Simulation summary

DFT (PBEsol) gives S replacing N (next to 4 Mo and 2 Nb) in MoN2Nb in Imm2, orthorhombic (6.25% S) a lattice constant a of 2.916 Å, a lattice constant b of 11.51 Å, a lattice constant c of 4.994 Å, a mean distance from the doped site to its 6 nearest neighbours of 2.354 Å and a change in volume per atom of 2.881 %.

PBE+D3(BJ) predicts that As replacing Te (site 1 of 4) in MoS2Te2W in P3m1, trigonal (1 in 12) has a lattice constant a of 3.304 Å, a lattice constant c of 25.61 Å, a mean distance from the doped site to its 3 nearest neighbours of 2.569 Å and a change in volume per atom of -1.373 %.

DFT (PBEsol) gives anti-CdCl2-type cesium monoxide a lattice constant a of 4.125 Å and a lattice constant c of 20.65 Å. Experiment gives it a = 4.28 Å (C19 (CdCl2 type)).

PBE+D3(BJ) predicts that NbSnS3Se in P3m1 has a lattice constant a of 3.547 Å and a lattice constant c of 11.63 Å.

DFT (PBEsol) gives Cu substituting for Co (4-fold site) in Co5O8 in F-43m (1 in 10) a lattice constant a of 7.936 Å, a mean distance from the doped site to its 4 nearest neighbours of 1.922 Å and a change in volume per atom of 0.311 %.

DFT (PBE) gives Mg replacing Li (3-fold site) in Li2MoO6Zr in R3, rhombohedral (1 in 8) a lattice constant a of 5.222 Å, a lattice constant c of 14.09 Å, a mean distance from the doped site to its 3 nearest neighbours of 2.023 Å and a change in volume per atom of 0.421 %.

DFT (PBE) gives Co2FeMn in Immm, orthorhombic a lattice constant a of 2.836 Å, a lattice constant b of 4.073 Å, a lattice constant c of 8.051 Å, a density of 8.164 g/cm³, a mean distance to the nearest neighbour of 2.450 Å and a shortest distance between two atoms of 2.439 Å.

DFT (PBE) gives FeO in P42/mmc (remark: not the ground state) a lattice constant a of 2.794 Å, a lattice constant c of 5.205 Å, a density of 5.874 g/cm³, a mean distance to the nearest neighbour of 1.909 Å and a mean distance from Fe to its 4 nearest neighbours of 1.909 Å. Measurements on FeO (wüstite, Fm-3m) find a density of 5.745 g/cm³ (actual composition about Fe0.95O).

DFT (r2SCAN) gives ε-dititanium nitride a lattice constant a of 4.943 Å and a lattice constant c of 3.028 Å. In the lab, it shows a = 4.946, c = 3.03 Å (β, TiO2 type).

DFT (r2SCAN) predicts that Zr replacing Y in elpasolite cesium sodium yttrium fluoride (1 in 4) has a lattice constant a of 8.994 Å, a mean distance from the doped site to its 6 nearest neighbours of 2.134 Å and a change in volume per atom of -0.633 %.

DFT (r2SCAN) predicts that In replacing Sn in AgSn2 in Fm-3m, cubic (1 in 16) has a lattice constant a of 6.731 Å, a mean distance from the doped site to its 4 nearest neighbours of 2.908 Å and a change in volume per atom of -0.376 %.

DFT (PBE) predicts that Cl replacing Se (site 2 of 2) in ordered PbS0.4Se0.6 in C2/m, monoclinic (11.1% Cl) has a lattice constant a of 14.28 Å, a lattice constant b of 4.345 Å, a lattice constant c of 10.76 Å, a mean distance from the doped site to its 6 nearest neighbours of 3.213 Å and a change in volume per atom of 0.503 %.

DFT (PBEsol) gives CN4Nb3Ti2 in Immm, orthorhombic a lattice constant a of 3.048 Å, a lattice constant b of 4.321 Å, a lattice constant c of 15.40 Å, a density of 7.245 g/cm³, a mean distance to the nearest neighbour of 2.147 Å and a shortest distance between two atoms of 2.124 Å.

DFT (PBEsol) gives As6Ga5In in Pm, monoclinic a lattice constant a of 7.018 Å, a lattice constant b of 4.049 Å and a lattice constant c of 9.928 Å.

DFT (PBE) predicts that AgCaGeY in C2/m, monoclinic has a lattice constant a of 11.04 Å, a lattice constant b of 4.189 Å, a lattice constant c of 8.715 Å, a density of 5.103 g/cm³, a mean distance to the nearest neighbour of 2.899 Å and a β of the conventional cell of 92.35 °.

DFT (r2SCAN) gives CNNb4 in P21/m, monoclinic a lattice constant a of 4.920 Å, a lattice constant b of 3.127 Å, a lattice constant c of 10.84 Å, a density of 7.917 g/cm³, a mean distance to the nearest neighbour of 2.177 Å and a β of the conventional cell of 90.09 °.

DFT (PBEsol) gives Al3AuLa in I4mm, tetragonal a lattice constant a of 4.344 Å, a lattice constant c of 10.88 Å, a density of 6.744 g/cm³, a mean distance to the nearest neighbour of 2.662 Å and a shortest distance between two atoms of 2.490 Å. Experimentally, it has a = 4.366 Å (295 K).

rev-vdW-DF2 predicts that MoS4Zr in P-6m2, hexagonal has a lattice constant a of 3.359 Å and a lattice constant c of 12.27 Å.

DFT (PBE) predicts that CdMg2O6Zn3 in P3m1, trigonal has a lattice constant a of 3.094 Å and a lattice constant c of 15.26 Å.

DFT (r2SCAN) predicts that Li2SiO3 (dilithium metasilicate) in Cmc21, orthorhombic has a lattice constant a of 9.353 Å, a lattice constant b of 5.365 Å, a lattice constant c of 4.664 Å, a density of 2.553 g/cm³, a mean distance to the nearest neighbour of 1.718 Å and a shortest distance between two atoms of 1.595 Å. Experimentally, it has a = 9.36, b = 5.395, c = 4.675 Å (diffraction, on the paper's own axes) and a density of 2.52 g/cm³ (298 K).

DFT (PBEsol) predicts that Zn replacing Ni (site 3 of 3) in Ni3PdSi4 in Pm, monoclinic (16.7% Zn) has a lattice constant a of 5.251 Å, a lattice constant b of 3.450 Å, a lattice constant c of 5.712 Å, a mean distance from the doped site to its 10 nearest neighbours of 2.592 Å and a change in volume per atom of 3.326 %.

DFT (PBE) predicts that W2Mo in Fmmm has a lattice constant a of 3.175 Å, a lattice constant b of 4.497 Å, a lattice constant c of 13.49 Å, a density of 15.99 g/cm³, a mean distance to the nearest neighbour of 2.749 Å and a shortest distance between two atoms of 2.749 Å.

PBE+D3(BJ) gives Pt3SSe5 in Cm a lattice constant a of 11.57 Å, a lattice constant b of 3.739 Å, a lattice constant c of 8.076 Å, a density of 9.632 g/cm³, a mean distance to the nearest neighbour of 2.486 Å and a β of the conventional cell of 92.70 °.

DFT (PBEsol) predicts that Al2As2In3P3 in Cm, monoclinic has a lattice constant a of 13.58 Å, a lattice constant b of 4.086 Å, a lattice constant c of 10.03 Å, a density of 4.403 g/cm³, a mean distance to the nearest neighbour of 2.443 Å and a β of the conventional cell of 119.7 °.

DFT (PBE) gives Zn substituting for In (4-fold site) in TlIn3SbBi3 in Amm2 (8.33% Zn) a lattice constant a of 4.959 Å, a lattice constant b of 9.961 Å, a lattice constant c of 9.903 Å, a mean distance from the doped site to its 4 nearest neighbours of 2.956 Å and a change in volume per atom of -1.157 %.

DFT (PBEsol) gives Zn substituting for In (site 4 of 6) in In3As2Sb in P1 (1 in 12) a lattice constant a of 4.312 Å, a lattice constant b of 7.652 Å, a lattice constant c of 11.60 Å, a mean distance from the doped site to its 4 nearest neighbours of 2.548 Å and a change in volume per atom of -2.254 %.

DFT (r2SCAN) predicts that Al replacing Ga in BaGa2H2 in P-3m1, trigonal (1 in 12) has a lattice constant a of 4.521 Å, a lattice constant c of 4.961 Å, a mean distance from the doped site to its nearest neighbour of 1.683 Å and a change in volume per atom of 0.392 %.

DFT (PBEsol) gives Ge2N4Si in P21/m, monoclinic a lattice constant a of 7.878 Å, a lattice constant b of 3.022 Å and a lattice constant c of 7.911 Å.

DFT (PBE) predicts that ScBiFe2O6 in R3 has a lattice constant a of 5.416 Å and a lattice constant c of 14.08 Å.

DFT (PBEsol) predicts that Cd replacing In in InPPt5 in P4/mmm, tetragonal (1 in 4) has a lattice constant a of 3.940 Å, a lattice constant c of 6.997 Å, a mean distance from the doped site to its 12 nearest neighbours of 2.843 Å and a change in volume per atom of -0.148 %.

DFT (r2SCAN) gives AlB2-type yttrium diboride a lattice constant a of 3.299 Å, a lattice constant c of 3.866 Å, a density of 5.038 g/cm³, a mean distance to the nearest neighbour of 2.174 Å and a mean distance from Y to its 12 nearest neighbours of 2.714 Å. In the lab, it shows a = 3.298, c = 3.843 Å (hexagonal) and a density of 5.05 g/cm³ (AlB2 type, calculated from lattice parameters).

DFT (PBE) predicts that P replacing Se in rocksalt magnesium selenide in Fm-3m, cubic (1 in 27) has a lattice constant a of 5.504 Å, a mean distance from the doped site to its 6 nearest neighbours of 2.668 Å and a change in volume per atom of -0.273 %.